Calculations on monoclinic C2I4O2Pt2 [C2/c] (at 6 GPa) with r²SCAN+D3(BJ) yield a cell volume per atom of 22.3 A^3/atom.

With DFT (r2SCAN), we obtain for orthorhombic Sr4Al5Si [Amm2] a bulk modulus of 39 GPa.

Calculations on Sc2Ni2Ge3 [Cmcm] with DFT (PBEsol) yield a formation energy from the elements of -0.76 eV/atom.

Calculations on monoclinic Sr2NbN3 [C2/c] (+2% biaxial strain in the (001) plane, other dimensions held) with hybrid DFT (HSE06) yield a calculated VBM–CBM gap of 3.43 eV.

With LDA+SOC, we obtain for a 2D sheet of Al2SeS an electron affinity of 4.22 eV.

Calculations on tetragonal Al3NbMo4 [P4/mmm] with DFT (r2SCAN) yield a cell volume per atom of 15.7 A^3/atom.

With TM, we obtain for InGeBi [Pnma] (remark: doubtful: it includes the strain energy of another functional's geometry) a formation energy from the elements of 0.14 eV/atom.

With DFT (r2SCAN), we obtain for Mn4CuAgGa2 [Pm] (remark: doubtful: the run may have ended in a false, metastable or unconverged electronic or spin state) a mass per unit volume of 8.722 g/cm3, a nearest-neighbor distance averaged over all atoms of 2.429 Å, an a-axis lattice constant of 3.795 Å, a cell length b of 3.790 Å, a unit-cell parameter c of 7.024 Å and a ∠(a, c) of the conventional cell of 90.00 degrees.

Calculations on Si4CSn3 [R3m] (at 1 GPa) with MS1 yield a near-Fermi-level density of states (DOS, window half-width ≈ 0.2 eV) of 0.099 states/eV per atom.

Calculations on monoclinic CdHg2ZnS4 [C2] with optB88-vdW (remark: doubtful: it includes the strain energy of another functional's geometry) yield an energy difference ΔE with respect to the I-42m ordered configuration of -2.138 meV per atom.

With DFT (PBEsol), we obtain for tetragonal Al3Ni4 [I4/mmm] (on the lattice of Ti3Ni4) a near-Fermi-level density of states (DOS, window half-width ≈ 0.2 eV) of 0.650 states/eV per atom.

Calculations on monoclinic C5H8O3S2 [P2_1/c] (at 1 GPa) with rVV10 yield an average electron effective mass of 2.01 mₑ.

Calculations on monoclinic PbZrTi2O7 [P2_1/m] with MACE-MPA-0 (machine-learned potential) yield a lowest q = 0 optical phonon frequency ν_opt (minus sign if imaginary) of 22.71 1/cm.

With hybrid DFT (HSE06), we obtain for M-type lutetium orthotantalate [C2/c] (-0.5% biaxial strain in the (001) plane) a cell volume per atom of 11.9 A^3/atom. Experimentally, unstrained LuTaO4 (P2/c) has a volume of 11.92 Å³/atom (diffraction).

With MGGAC, we obtain for MgMnCl4 [P2/m] a magnetic moment of 0.83 Bohr magnetons per atom.

With DFT (PBEsol), we obtain for CrPt3 [P63/mmc] (spins up-down-up-down) a magnetic moment of 0.00 Bohr magnetons per atom. In the lab, CrPt3 (Pm-3m) shows a net moment of 0.63 μB/atom (from the magnetisation, on an annealed alloy).

With hybrid DFT (HSE06), we obtain for CsPbBr3 [Cmcm] (+2% uniaxial strain along [100]) an a-axis lattice constant of 4.624 Å, a cell length b of 15.18 Å, a unit-cell parameter c of 11.46 Å, a mass per unit volume of 4.787 g/cm3, a nearest-neighbor distance averaged over all atoms of 3.167 Å and a shortest Pb–X distance (X in the first shell) of 3.016 Å. Experimentally, unstrained CsPbBr3 (orthorhombic, Pnma) has a density of 4.87 g/cm³ (300 K).

With DFT (r2SCAN), we obtain for tetragonal HfNb2WO10 [P4] (at 10 GPa) a median optical transition energy E_med of 7.363 eV.

With rev-vdW-DF2, we obtain for trigonal Ti2VSSe5 [P3m1] (+1.5% shear strain between [11-20] and [1-100]) a magnetic moment of 0.11 Bohr magnetons per atom.

With MACE-MPA-0 (machine-learned potential), we obtain for Ga3Al5P7As [R3m] (+1.5% biaxial strain in the (0001) plane) a cell volume per atom of 21.5 A^3/atom.

Calculations on PtAgCuAl [Pmmm] (+2.25% shear strain between [010] and [100]) with PET-OMat-S (machine-learned potential) yield a strain energy per atom of 1.962 meV per atom and a shear stress σs of 1.878 GPa.

With DFT-LDA, we obtain for hexagonal TaNbIr6 [P-6m2] (+3% biaxial strain in the (0001) plane) a near-Fermi-level density of states (DOS, window half-width ≈ 0.2 eV) of 0.424 states/eV per atom.

With DFT (PBEsol), we obtain for rhombohedral Cs3K2AgSb2 [R-3m] (-1.2% biaxial strain in the (10-10) plane) (remark: doubtful) a direction-averaged hole mass mh (harmonic mean) of 1.097 mₑ.

With MACE-MPA-0 (machine-learned potential), we obtain for tetragonal MnFe4Co2Pt [I4/mmm] a cell volume per atom of 12.4 A^3/atom.